Compound & Symmetry & System & Functional & Remark & Result & experimental value \\
\hline
frankdicksonite (barium fluoride) & - & at 10 GPa & LAK & - & electron band mass 0.50 m0 & - \\
cubic perovskite barium stannate & - & at 5 GPa & DFT-PBEsol & - & electron band mass 0.18 m0 & BaSnO3 (cubic perovskite, Pm-3m): electron mass 0.36 m_e (film, 7.6e+20 carriers per cm³, heavily n-type doped, nonparabolic band) \\
InTi₃N₄ & Pm3̄m, #221 & - & PET-OMAD-S (machine-learned potential) & - & B_0 250 GPa & - \\
AlB2-type zirconium diboride & P6/mmm, #191 & - & DFT-PBEsol & - & a 3.154 Å; lattice parameter c 3.508 Å; density 6.199 g/cm3; mean distance to the closest neighbouring atom 2.057 Å; shortest B–neighbor distance in the first coordination shell 1.821 Å; longest B bond length in the first coordination shell 1.821 Å & a = 3.2, c = 3.5 Å (hexagonal), density 6.1 g/cm³ (theoretical density) \\
Cd₂AgAu & Fm3̄m, #225 & - & DFT-PBEsol & - & near-Fermi-level density of states (DOS, window half-width ≈ 0.2 eV) 0.246 states/eV per atom; mean Fermi velocity ⟨v_F⟩ 14.59 10⁵ m/s; G_H 18.13 GPa; Young's modulus (Voigt–Reuss–Hill average) 51.51 GPa; C11 109.0 GPa; C12 107.3 GPa & - \\
WHfN₂ & P6̄m2, #187 & - & DFT-r2SCAN & without LO-TO splitting & highest optical phonon frequency at Γ 611 cm-1 & - \\
AgIn & P3m1 & - & BLYP & - & formation energy per atom 0.06 eV atom⁻¹ & - \\
half-Heusler magnesium silver antimonide & - & - & PET-OMAD-S (machine-learned potential) & - & formation energy per atom -0.25 eV atom⁻¹ & - \\
AuLiGe & P6₃/mmc, #194 & - & DFT-r2SCAN & - & min. optical phonon freq. at Γ (imag. as negative) -32.61 cm-1 & - \\
elpasolite cesium sodium yttrium chloride & - & - & DFT-PBEsol & - & B_0 21 GPa & - \\
Lu3PbC & Pm-3m & on the lattice of Sc3PbC & DFT (LDA) & - & min. optical phonon freq. at Γ (imag. as negative) 114.2 cm-1 & - \\
Al₂GaAs₂Sb & I4̄m2, #119 & - & DFT-PBE & - & formation energy per atom -0.31 eV atom⁻¹ & - \\
Nb₂TaTiN₄ & P4mm, #99 & - & DFT-PBEsol & - & C33 555.5 GPa; C44 97.25 GPa; ν_H 0.308; longitudinal wave velocity of the polycrystalline aggregate 7.396 km s⁻¹; polycrystalline transverse sound velocity 3.895 km s⁻¹; Debye temperature from elastic wave velocities 597.3 K & - \\
dibarium nitride (Ba₂N) & R3̄m, #166 & - & DFT-r2SCAN & - & resistivity–mean free path product in the basal plane 24.52 10⁻¹⁶ Ω m²; out-of-plane (c-axis) ρλ product 111.8 10⁻¹⁶ Ω m² & - \\
zinc selenide (ZnSe) & - & -2% biaxial strain in the (001) plane & DFT-PBEsol & - & longitudinal wave velocity of the polycrystalline aggregate 4.463 km s⁻¹; polycrystalline transverse sound velocity 2.281 km s⁻¹; Debye temperature from elastic wave velocities 271.8 K & unstrained ZnSe (F-43m): longitudinal speed of sound 4.37 km/s, transverse speed of sound 2.46 km/s, Debye temperature 270 K (calorimetric, T to 0 limit, from fit to heat capacity data) \\
Co2HfSi2 & I4/mmm & - & DFT-PBEsol & - & a 3.689 Å; lattice parameter c 9.524 Å; density 9.035 g/cm3; mean distance to the closest neighbouring atom 2.342 Å & - \\
ZnCdS₂ & P4̄m2, #115 & - & DFT-PBEsol & - & density 4.592 g/cm3; mean distance to the closest neighbouring atom 2.382 Å; a 3.932 Å; lattice parameter c 5.657 Å; avg. NN distance at the Zn site (4 neighbors) 2.340 Å & - \\
antifluorite sodium oxide & - & at 10 GPa & PET-OMAD-S (machine-learned potential) & - & directionally averaged lattice thermal conductivity κ_L at 300 K 20.13 W/(m·K); average lattice thermal conductivity of the isotopically pure crystal at 300 K 20.13 W/(m·K) & - \\
YB2C2 & P4/mbm & - & DFT-PBEsol & - & C33 227.5 GPa; C44 94.72 GPa; ν_H 0.212; longitudinal wave velocity of the polycrystalline aggregate 8.999 km s⁻¹; polycrystalline transverse sound velocity 5.442 km s⁻¹; Debye temperature from elastic wave velocities 832.1 K & Debye temperature 680 K (polycrystal, calorimetric, T^3 term of the heat capacity) \\
Al2NP & R3m & - & PET-MAD-S 1.6+D3(BJ) (machine-learned potential) & - & G_H 67.86 GPa; Young's modulus (Voigt–Reuss–Hill average) 172.3 GPa; C11 208.3 GPa; C12 61.01 GPa; C13 75.61 GPa; C33 298.7 GPa & - \\
rock-salt barium selenide & - & - & DFT-PBEsol & - & ν_H 0.262; longitudinal wave velocity of the polycrystalline aggregate 3.720 km s⁻¹; polycrystalline transverse sound velocity 2.111 km s⁻¹; Debye temperature from elastic wave velocities 213.4 K & - \\
RhNaRb₂F₆ & Fm3̄m, #225 & on the lattice of K2NaRhF6 & DFT-PBEsol & doubtful & directionally averaged hole effective mass (harmonic mean) 6.444 m0 & - \\
AlCo₂Mo & P4/mmm, #123 & - & SevenNet-0 (machine-learned potential) & - & C44 39.43 GPa; ν_H 0.368; longitudinal wave velocity of the polycrystalline aggregate 4.865 km s⁻¹; polycrystalline transverse sound velocity 2.222 km s⁻¹; Debye temperature from elastic wave velocities 323.1 K & - \\
Al₂GaN₃ & I4/mmm, #139 & -1.5% biaxial strain in the (100) plane & DFT-r2SCAN & - & energy relative to the unstrained structure 8.437 meV/atom; mean biaxial stress (tension positive) -10.62 GPa & - \\